DFT results

With hybrid DFT (HSE06), we obtain for Hf replacing Al (Hf_{Al}) in zinc-blende AlN (Hf doping level: 6.25%) a calculated widest gap near the Fermi level of 4.389 eV and a calculated gap between filled and empty levels of 0.000 eV. When undoped AlN (zincblende, F-43m) is measured, the band gap is 5.34 eV.

Calculations on Ba₃IrC₃N₃ (space group No. 176) with hybrid DFT (HSE06) yield a calculated widest gap near the Fermi level of 1.131 eV and a calculated gap between filled and empty levels of 1.131 eV.

Calculations on AcYTl2Se4 (space group P2/m) with hybrid DFT (HSE06) yield a calculated widest gap near the Fermi level of 2.077 eV and a calculated gap between filled and empty levels of 2.077 eV.

Calculations on the neutral Cd vacancy (V_{Cd}) in cubic CsCdCl₃ (space group No. 221) (supercell size: 40 atoms) with hybrid DFT (HSE06) (remark: doubtful: the moment doesn't fit the electron count, so bands are partly filled on this k-mesh) yield a calculated widest gap near the Fermi level of 3.561 eV, a calculated gap between filled and empty levels of 0.000 eV, a net spin moment of the cell of 0.750 μB and a largest spin moment on one atom of 0.055 μB. In experiments on undoped CsCdCl3 (P63/mmc), the optical gap is 4.75 eV (optical absorption).

With DD-r2SCANH, we obtain for Co substituting for Mg in wurtzite MgSe (space group P63mc) (1 in 24) a calculated widest gap near the Fermi level of 4.520 eV, a calculated gap between filled and empty levels of 4.520 eV, a net spin moment of the cell of 3 μB and a largest spin moment on one atom of 2.673 μB. Experiment gives undoped MgSe (zinc blende, F-43m) a band gap of 4.05 eV (300 K).

With DFT (LDA), we obtain for neutral He at an interstitial site (Heᵢ) in K₂Pd₃Se₄ (space group No. 70) (supercell size: 36 atoms) a calculated widest gap near the Fermi level of 0.673 eV and a calculated gap between filled and empty levels of 0.673 eV.

With hybrid DFT (HSE06), we obtain for the neutral Ga vacancy (V_{Ga}) (site 6 of 7) in ordered In₀.₁₂₅Ga₀.₈₇₅As₀.₂₅Sb₀.₇₅ (space group No. 1) (supercell size: 32 atoms) a calculated widest gap near the Fermi level of 0.528 eV and a calculated gap between filled and empty levels of 0.000 eV.

Calculations on Cd replacing Ag (Cd_{Ag}) in AgAs₂ (space group No. 14) (1 out of 8) with DFT (r2SCAN) yield a calculated widest gap near the Fermi level of 0.372 eV and a calculated gap between filled and empty levels of 0.000 eV.